With r²SCAN, we obtain for KBe3MnF9 [P-6c2] a largest spin moment on one atom of 4.650 μB. Calculations on ZrTiMoO6 [Cm] with rMS-RPBEl yield a largest spin moment on one atom of 1.600 μB. With GGA-PBEsol, we obtain for LaCrCl2F4 [I4/mmm] (ferromagnetic (001) planes stacked antiferromagnetically) a largest spin moment on one atom of 2.467 μB and an energy relative to the ferromagnetic start of 0.77 meV per Cr atom. Calculations on SrBiFeNbO6 [R3] with HSE yield a largest spin moment on one atom of 3.593 μB. Calculations on ErSeI [Pmmn] with rVV10 (remark: not the ground state; doubtful: the run may have ended in a false, metastable or unconverged electronic or spin state) yield a largest spin moment on one atom of 2.765 μB. With HSE, we obtain for MgCu2ZnO4 [C2] a largest spin moment on one atom of 0.755 μB. Calculations on Cu2SnSiCl12 [P-1] with r²SCAN yield a largest spin moment on one atom of 0.507 μB. Calculations on Co2Pt [C2/m] (spins parallel) with DFT-LDA yield a largest spin moment on one atom of 1.810 μB. With rev-vdW-DF2, we obtain for Ge2MnSe4 [C2/m] (120° spin-spiral state) a largest spin moment on one atom of 2.890 μB. Experiment gives unstrained CuMnO2 (triclinic low-temperature crednerite (C-1 setting), P-1) an ordered moment of 3.03 μB (for Mn, 4 K, neutron powder diffraction). With r²SCAN, we obtain for CuMnO2 [P-1] (-1% uniaxial strain along [100]) a largest spin moment on one atom of 3.692 μB, an energy relative to the unstrained cell of 0.915 meV/atom and a uniaxial stress, positive in tension of -2.261 GPa. Calculations on Ag2FeGeSe4 [Pmn21] with HSE (remark: not the ground state) yield a largest spin moment on one atom of 3.459 μB. Calculations on alpha-oxygen (O) (uniaxial [010] strain of +2%) with r2SCAN+rVV10 yield a largest spin moment on one atom of 0.830 μB. Calculations on AmOCl [P4/nmm] with mBEEF yield a largest spin moment on one atom of 6.138 μB. With LDA+U, we obtain for MnGa2S2Se2 [P1] a largest spin moment on one atom of 4.498 μB. Calculations on CoCu3 [Pm-3m] (up-up-down-down magnetic structure) with AM05 yield a largest spin moment on one atom of 1.275 μB and an energy relative to the parallel start of 37.72 meV per Co atom. Calculations on V2Se3Te [R3m] with HISS yield a largest spin moment on one atom of 1.702 μB.